First-principles data

formula & symmetry & system & method & remark & highest optical phonon frequency at Γ [cm^-1] & experiment \\
\hline
Si2Ge3C & Imm2 & at 5 GPa & GFN1-xTB (tight binding) & without LO-TO splitting & 541 & - \\
C$_{5}$H$_{3}$ClN$_{2}$O$_{2}$ & P1, #1 & at 6 GPa & r2SCAN+D3(BJ) & without LO-TO splitting & 3274 & - \\
TiTaGaC & P-3m1 & - & PBEsol & without LO-TO splitting & 700 & - \\
ZrGaTl$_{2}$ & I4/mmm, #139 & - & r2SCAN & without LO-TO splitting & 163 & - \\
ordered HgSe$_{0.25}$Te$_{0.75}$ & I$\bar{4}$2m, #121 & - & r2SCAN & without LO-TO splitting & 153 & - \\
Cs$_{2}$SeI$_{4}$ & I4/mmm, #139 & -1.2% biaxial strain in the (001) plane & CHGNet 0.3.0+D3(BJ) (machine-learned potential) & without LO-TO splitting & 133 & - \\
Cd$_{2}$HgSe$_{3}$ & Imm2, #44 & - & Stillinger-Weber (force field) & without LO-TO splitting & 251 & - \\
CoPdNi$_{4}$ & P3m1, #156 & +2.4% uniaxial strain along [11-20], other dimensions held & PET-OMat-S (machine-learned potential) & without LO-TO splitting & 277 & - \\
Ti$_{3}$Zn$_{2}$Sn & P4/mmm, #123 & - & PBEsol & without LO-TO splitting & 241 & - \\
Ba$_{3}$Sc$_{2}$WO$_{9}$ & P$\bar{3}$m1, #164 & - & r2SCAN & without LO-TO splitting & 816 & - \\
V3Al4 & Immm & - & r2SCAN & without LO-TO splitting & 430 & - \\
Cd$_{3}$S$_{2}$Se & Immm, #71 & - & r2SCAN & without LO-TO splitting & 242 & - \\
SrRuTeO$_{6}$ & P312, #149 & - & MACE-MPA-0 (machine-learned potential) & without LO-TO splitting & 588 & - \\
K2NiF4-type calcium orthosilicate & I4/mmm, #139 & +1% biaxial strain in the (100) plane & HSE06 & without LO-TO splitting & 761 & - \\
Cd$_{2}$HfO$_{4}$ & C2/m, #12 & +2.25% biaxial strain in the (001) plane & optB88-vdW & without LO-TO splitting & 655 & - \\
SrBa$_{2}$PbTeSe$_{3}$ & Pm, #6 & - & PBEsol & without LO-TO splitting & 146 & - \\
CoPt$_{2}$Sn & P4/mmm, #123 & on the lattice of RhPt2Sn & r2SCAN & without LO-TO splitting & 186 & - \\
TiO & P-62m & - & r2SCAN & without LO-TO splitting & 590 & - \\
Ba$_{2}$Rh$_{2}$Zn & R$\bar{3}$m, #166 & - & HSE06 & without LO-TO splitting & 215 & - \\
Ta$_{3}$Mo$_{4}$ & R$\bar{3}$m, #166 & - & EAM (force field) & without LO-TO splitting & 233 & - \\
Nb$_{6}$Pt$_{3}$CuNi$_{2}$ & C2/m, #12 & at 20 GPa & PBEsol & without LO-TO splitting & 309 & - \\
yttrium vanadate & I4$_{1}$/amd, #141 & - & r2SCAN+D3(BJ)-ATM & without LO-TO splitting & 919 & highest zone-centre phonon 891 cm⁻¹ (powder, FT-Raman) \\
AuO$_{2}$F$_{6}$ & P$\bar{1}$, #2 & at 2 GPa & rVV10 & without LO-TO splitting & 1660 & - \\
NaBaHgBi & F$\bar{4}$3m, #216 & - & PBEsol & without LO-TO splitting & 120 & - \\